We ran MGGAC on LiBeSb (space group P4/nmm) and found that its calculated band gap is 1.34 eV. We ran HISS on the neutral $\mathrm{Sr_{i}}$ defect in SrRh$_6$SbAs$_3$ (space group #187) (cell size N$_{atoms}$ = 33) and found that its near-Fermi-level density of states (DOS, window half-width ≈ 0.4 eV) is 0.335 states/eV per atom. We ran HSE12s+SOC on the (110) facet of Sr$_2$Ta$_2$O$_7$ (strontium pyrotantalate) (space group #12) (d$_{slab}$ = 11.2 Å) and found that its calculated E$_g$ (direct) is 5.675 eV. As measured, bulk Sr2Ta2O7 (Cmcm) has a band gap of 4.6 eV. We ran mBEEF on the (110) surface of Sr2MgAg (space group P4/mmm) (11.1 Å film) (remark: doubtful) and found that its near-Fermi-level density of states (DOS, window half-width ≈ 0.2 eV) is 0.805 states/eV per atom. When TiRhCuSn (110) (space group #216) (d$_{slab}$ = 6.6 Å) is calculated with r²SCAN, the γ$_{surf}$ is 1.48 J m-2. When the neutral $\mathrm{Ir_{Rh}}$ defect in Y$_2$IrRh (space group #123) (cell size N$_{atoms}$ = 32) is calculated with r²SCAN, the average displacement of first-nearest-neighbor atoms away from the defect site is 0.000 angstrom and the largest displacement magnitude among host-lattice atoms is 0.009 angstrom. When the $\mathrm{Sn_{Ga}}$ defect (site 1 of 2) in CaGa$_4$O$_7$ (space group #15) (site fraction 1/8) is calculated with optB88-vdW (remark: doubtful: it includes the strain energy of another functional's geometry), the substitution energy E$_{sub}$ is 2.32 eV. When YClBr$_2$ (space group #12) is calculated with r²SCAN+D3(BJ), the calculated widest band gap in the vicinity of the Fermi level is 4.314 eV and the calculated gap between the highest occupied and lowest unoccupied levels is 4.314 eV.